DFT results

r²SCAN+D3(BJ)-ATM gives V$_{2}$Ta$_{3}$ in R$\bar{3}$m, no. 166 (cell parameters taken from V$_{2}$Mo$_{3}$) a density of states within about 0.2 eV of the Fermi energy of 1.215 states/eV per atom.
optB86b-vdW gives MgHfPtZn in F$\bar{4}$3m, no. 216 a density of states within about 0.2 eV of the Fermi energy of 0.464 states/eV per atom, an average Fermi velocity of 4.367 10⁵ m/s, a Hill-averaged shear modulus G$_{H}$ of 47.78 GPa, a polycrystalline Young's modulus (Hill) of 127.8 GPa, an elastic stiffness coefficient c$_{11}$ of 162.4 GPa and an elastic stiffness coefficient c$_{12}$ of 115.1 GPa.
r²SCAN predicts that KZnP in P6$_{3}$/mmc, no. 194 has a calculated band gap of 1.4 eV.
HSE predicts that RbSi$_{2}$N$_{2}$I$_{3}$ in Pmmn, no. 59 has a calculated band gap of 0.0 eV.
r²SCAN predicts that LaScNi2 in Amm2 has a unit cell dimension a of 4.317 Å, a b-axis length of 3.589 Å, a unit-cell parameter c of 9.989 Å, a mass density of 6.463 g cm⁻³ and an average nearest-neighbor distance ⟨d$_{NN}$⟩ of 2.644 Å.
r²SCAN+rVV10 predicts that FeMn$_{3}$Al$_{2}$ in P4/mmm, no. 123 has a density of states within about 0.4 eV of the Fermi energy of 0.575 states/eV per atom, a spin polarization near E$_{F}$ of -29.71 % and a largest atomic spin magnetic moment of 3.292 μB.
rMS-RPBEl gives Al3BN2Sb2 in P3m1 a density of states within about 0.2 eV of the Fermi energy of 0.189 states/eV per atom.
r²SCAN+D4 gives CsRb5Au2Br4 in C2/m (-1.5% biaxial strain in the (001) plane) an elastic strain energy of 0.903 meV/atom and a half-trace of the in-plane stress tensor (compression negative) of -0.231 GPa.
r²SCAN predicts that RuPt in P4/mmm, no. 123 (+5.4% [100]/[001] shear strain) has a wavenumber of the lowest-lying optical phonon at the Brillouin zone centre (negative if imaginary) of 134.6 1/cm.
PBEsol+D3 predicts that CdZn$_{5}$S$_{5}$Se in P3m1, no. 156 has a calculated E$_{g}$ (direct) of 1.400 eV.
GFN1-xTB (tight binding) predicts that Si$_{3}$Ge in C2/m, no. 12 (remark: without LO-TO splitting) has a highest optical phonon frequency at Γ of 442 1/cm. When Si0.75Ge0.25 (diamond-type random alloy, Fd-3m) is measured, the highest zone-centre phonon is 502 cm⁻¹ (film, 300 K, Raman scattering).
OFR2 gives NbPd2 in Immm a cell volume per atom of 15 Å³ per atom.
GGA-PBEsol gives LuNiGa in P$\bar{6}$m2, no. 187 a density of states within about 0.2 eV of the Fermi energy of 0.714 states/eV per atom and an average Fermi velocity of 4.531 10⁵ m/s.
GGA-PBEsol gives Pb$_{2}$Sn$_{2}$Se$_{2}$STe in Cm, no. 8 (biaxial ε$_{∥}$ = +2%, (001) plane) (remark: doubtful: the gap is so narrow that the bands may be crossed or inverted) a calculated band gap of 0.0 eV.
LDA gives InGa$_{4}$As$_{2}$Sb$_{3}$ in Imm2, no. 44 (biaxial ε$_{∥}$ = -1%, (001) plane) a cell volume per atom of 26 Å³ per atom.
HSE gives cesium tetrafluoroaurate (CsAuF$_{4}$) in Immm, no. 71 a calculated band gap of 4.6 eV.
PBEsol on HSE06 bands+SOC gives magnesium germanium phosphide (MgGeP$_{2}$) in P$\bar{4}$m2, no. 115 (ε_[100] = -1.5%, uniaxial) an electron mobility averaged over all directions at 300 K of 1082 cm² V⁻¹ s⁻¹, an electron mobility parallel to the applied stress at 300 K of 649.6 cm² V⁻¹ s⁻¹, a mean electron mobility transverse to the applied stress at 300 K of 1298 cm² V⁻¹ s⁻¹, an orientation-averaged mobility of holes at 300 K of 72.54 cm² V⁻¹ s⁻¹, a 300 K mobility of holes in the loading direction of 177.0 cm² V⁻¹ s⁻¹ and a 300 K mobility of holes averaged over directions perpendicular to the stress of 20.32 cm² V⁻¹ s⁻¹.
rVV10 predicts that GaSnSe3 in P-31m (-0.75% biaxial strain in the (0001) plane) has a density of states within about 0.2 eV of the Fermi energy of 0.102 states/eV per atom, an elastic strain energy of 1.097 meV/atom and a half-trace of the in-plane stress tensor (compression negative) of -0.891 GPa.
LDA gives YHfIrZn in F-43m a calculated band gap of 0.0 eV.
r²SCAN predicts that Pd$_{3}$HfSe$_{5}$ in R3, no. 146 has an elastic stiffness coefficient c$_{33}$ of 85.95 GPa, an elastic stiffness coefficient c$_{44}$ of 44.38 GPa, a ν$_{H}$ of 0.341, a longitudinal acoustic velocity (polycrystalline average) of 3.863 km s⁻¹, a S-wave velocity of the polycrystalline material of 1.899 km s⁻¹ and a Debye temperature from elastic constants of 234.4 K.
r²SCAN gives hexagonal perovskite barium nickelate (biaxial ε$_{∥}$ = +3%, (0001) plane) a unit cell dimension a of 5.819 Å, a unit-cell parameter c of 4.744 Å, a mass density of 5.825 g cm⁻³, an average nearest-neighbor distance ⟨d$_{NN}$⟩ of 2.081 Å, a distance from barium to the closest atom in its first coordination shell of 2.919 Å and a d$_{max}$ from Ba to its first coordination shell of 3.046 Å. In experiments on unstrained BaNiO3 (2H-BaNiO3 type, P63/mmc), a = 5.629, c = 4.811 Å.
r²SCAN gives Hf$_{2}$TiRu$_{3}$Fe$_{3}$Si$_{3}$ in Imm2, no. 44 a wavenumber of the lowest-lying optical phonon at the Brillouin zone centre (negative if imaginary) of 124.5 1/cm.
PET-OMat-S (machine-learned potential) gives Sn$_{3}$SiGe$_{4}$ in Cm, no. 8 a cell volume per atom of 28 Å³ per atom.
SCAN gives TaRuAs in F$\bar{4}$3m, no. 216 (biaxial ε$_{∥}$ = +1.5%, (111) plane) an elastic strain energy of 8.826 meV/atom and a half-trace of the in-plane stress tensor (compression negative) of 5.507 GPa.